Computed values

At the r²SCAN level, ScTa3O6 (space group P6_322) shows a bulk modulus K of 182 GPa.

According to r²SCAN, DyMgB4 (space group Cmmm) has a bulk modulus K of 163 GPa.

According to r2SCAN+rVV10, As2O2S (space group P2_1/c) has a bulk modulus K of 22 GPa.

At the GGA-PBEsol level, ZrZn3 (space group P6_3/mmc) shows a bulk modulus K of 115 GPa.

At the r²SCAN level, lanthanum borate (space group Cc) shows a bulk modulus K of 79 GPa.

At the r2SCAN+U level, LiIn2MoF6 (space group Fm-3m) shows a bulk modulus K of 50 GPa.

According to r²SCAN, Ho5YN4 (space group P-3m1) has a bulk modulus K of 106 GPa.

According to r²SCAN, CuBe3AlO5 (space group P3m1) has a bulk modulus K of 209 GPa.

At the r2SCAN+U level, La5Mo2O12 (space group C2) shows a bulk modulus K of 136 GPa.

According to r2SCAN+rVV10, Mg2Zn5Al2(Br2Cl)2(OH)14F4 (space group P-1) has a bulk modulus K of 34 GPa.

At the r2SCAN+rVV10 level, gallium(III) telluride (space group I-42d) shows a bulk modulus K of 35 GPa.

At the r²SCAN level, NbTcN (space group P4/nmm) shows a bulk modulus K of 316 GPa.

According to r²SCAN, Sr2Rh3Al10Si4 (space group I4/mmm) has a bulk modulus K of 99 GPa.

According to r2SCAN+D4, TaVO5 (space group Pnma) has a bulk modulus K of 121 GPa.

At the r²SCAN level, chromium nitride (space group P-6m2) shows a bulk modulus K of 229 GPa. In the lab, CrN (Pnma) shows a bulk modulus of 262 GPa (powder, 295 K, synchrotron XRD in a diamond-anvil cell).

According to r2SCAN+U, Na2TiMoO6 (space group R3) has a bulk modulus K of 114 GPa.